DFT results

compound, space group, system, functional, remark, result, experiment
Sn2GeSiSe8, Cmm2, -, DFT (LDA), -, density 5.547 g/cm³; mean distance to the nearest neighbour 2.503 Å; lattice constant a 8.665 Å; lattice constant b 8.712 Å; lattice constant c 7.693 Å; mean distance from the Se site to its first shell of neighbours 2.574 Å, -
AuMn, Pm-3m, -, DFT-PBEsol, not the ground state, density 13.31 g/cm³; mean distance to the nearest neighbour 2.733 Å; lattice constant a 3.155 Å; mean distance from the Mn site to its 8 nearest neighbours 2.733 Å, "a = 3.255 Å (β, CsCl type)"
Mg3FeTe4, P-4m2, -, DFT (LDA), -, density 4.388 g/cm³; mean distance to the nearest neighbour 2.670 Å; lattice constant a 4.415 Å; lattice constant c 12.41 Å; mean distance from the Fe site to its 4 nearest neighbours 2.535 Å, -
CoCu2, P-3m1, -, DFT-PBEsol, -, density 9.365 g/cm³; mean distance to the nearest neighbour 2.476 Å; lattice constant a 2.476 Å; lattice constant c 6.210 Å; mean distance from the Cu site to its 3 nearest neighbours 2.476 Å, -
Ba2TiSnO6, P4/mmm, -, DFT-PBE, -, density 6.452 g/cm³; mean distance to the nearest neighbour 2.186 Å; lattice constant a 4.112 Å; lattice constant c 8.178 Å; mean distance from the Ba site to its 12 nearest neighbours 2.902 Å, -
PtInSn, I-4m2, -, DFT-PBEsol, -, density 10.85 g/cm³; mean distance to the nearest neighbour 2.772 Å, -
Hf2VTiO8, C222, -, DFT-PBEsol, -, density 6.491 g/cm³; mean distance to the nearest neighbour 1.954 Å; lattice constant a 5.462 Å; lattice constant b 10.00 Å; lattice constant c 5.465 Å; mean distance from the V site to its 6 nearest neighbours 1.939 Å, -
Zr2AlBiTe2, P-4m2, -, DFT-PBEsol, -, density 8.054 g/cm³; mean distance to the nearest neighbour 2.942 Å; lattice constant a 3.992 Å; lattice constant c 8.716 Å; mean distance from the Al site to its 8 nearest neighbours 2.933 Å, -
Mg4ZrGeO8, C2/m, -, DFT-PBEsol, -, density 4.150 g/cm³; mean distance to the nearest neighbour 1.960 Å; lattice constant a 10.46 Å; lattice constant b 5.994 Å; lattice constant c 6.097 Å; β of the conventional cell 125.5 °, -
LiAlS2, P3m1, -, DFT-PBE, -, density 1.972 g/cm³; mean distance to the nearest neighbour 2.262 Å; lattice constant a 3.854 Å; lattice constant c 19.26 Å; mean distance from the Al site to its first shell of neighbours 2.305 Å, -
BaAl2SnO6, R32, -, DFT-r2SCAN, -, density 6.104 g/cm³; mean distance to the nearest neighbour 1.993 Å; lattice constant a 5.342 Å; lattice constant c 13.41 Å; mean distance from the Ba site to its 3 nearest neighbours 2.497 Å, -
GeBiSbS4, I-4m2, -, DFT-PBEsol, -, density 5.412 g/cm³; mean distance to the nearest neighbour 2.679 Å; lattice constant a 5.482 Å; lattice constant c 10.86 Å; mean distance from the S site to its first shell of neighbours 2.731 Å, -
Mo2SeTe3, P3m1, "P3m1 chemical order, 20% hetero-pairs", rev-vdW-DF2, -, density 7.455 g/cm³; mean distance to the nearest neighbour 2.676 Å, -
fcc Fe, -, -, DFT-PBE, -, density 8.704 g/cm³; mean distance to the nearest neighbour 2.470 Å; lattice constant a 3.493 Å; mean distance from the Fe site to its 12 nearest neighbours 2.470 Å, "density = 7.65 g/cm³ (γ, fcc, high-temperature phase), a = 3.63 Å (γ, fcc, phase stable above 906 C)"
PdCo2B, Pnma, -, DFT-PBEsol, -, density 9.660 g/cm³; mean distance to the nearest neighbour 2.074 Å; lattice constant a 5.463 Å; lattice constant b 6.713 Å; lattice constant c 4.408 Å; mean distance from the Pd site to its 2 nearest neighbours 2.191 Å, -
Gd2RuMnO6, Fm-3m, -, DFT (LDA), -, density 8.710 g/cm³; mean distance to the nearest neighbour 2.015 Å; lattice constant a 7.559 Å; mean distance from the Gd site to its 12 nearest neighbours 2.673 Å, -
B2 YCu, -, -, DFT-PBE, -, density 6.002 g/cm³; mean distance to the nearest neighbour 3.015 Å; lattice constant a 3.481 Å; mean distance from the Y site to its 8 nearest neighbours 3.015 Å, "a = 3.476 Å (CsCl type, 298 K)"
CaF2, Fm-3m, -, DFT-PBE, -, density 3.093 g/cm³; mean distance to the nearest neighbour 2.388 Å; lattice constant a 5.514 Å; shortest distance from Ca to another atom 2.388 Å, "density = 3.179 g/cm³ (298 K, given as specific gravity), a = 5.45 Å"
In3GaTe4, P3m1, -, PBE+D3(BJ), -, density 5.702 g/cm³; mean distance to the nearest neighbour 2.752 Å; lattice constant a 4.237 Å; lattice constant c 17.32 Å; mean distance from the Te site to its 3 nearest neighbours 2.810 Å, -
Hf2GeSiO8, I-4m2, -, DFT-PBEsol, -, density 7.242 g/cm³; mean distance to the nearest neighbour 1.761 Å; lattice constant a 6.633 Å; lattice constant c 6.105 Å, -
NiCuSn2, P-3m1, -, DFT-PBEsol, -, density 8.567 g/cm³; mean distance to the nearest neighbour 2.556 Å; lattice constant a 3.999 Å; lattice constant c 15.11 Å; mean distance from the Ni site to its 8 nearest neighbours 2.576 Å, -
rock-salt HfN, -, biaxially strained by +0.75% in the (001) plane, DFT-PBE, -, density 13.43 g/cm³; mean distance to the nearest neighbour 2.268 Å; shortest distance from N to its first shell of neighbours 2.268 Å; longest distance from N to its first shell of neighbours 2.291 Å; strain normal to the (001) plane -0.280 %, unstrained HfN (Fm-3m): density = 14 g/cm³
LaTiO3, P3m1, -, DFT-PBE, -, density 5.760 g/cm³; mean distance to the nearest neighbour 2.171 Å; lattice constant a 3.661 Å; lattice constant c 5.832 Å; mean distance from the Ti site to its 4 nearest neighbours 2.080 Å, -
orthorhombic PdSe2, -, -, rVV10, -, density 6.904 g/cm³; mean distance to the nearest neighbour 2.525 Å; lattice constant a 6.304 Å; lattice constant b 6.326 Å; lattice constant c 6.378 Å; mean distance from the Se site to its 3 nearest neighbours 2.586 Å, "density = 6.77 g/cm³ (distorted pyrite-type orthorhombic), a = 5.741, b = 5.866, c = 7.691 Å (powder, on the paper's own axes)"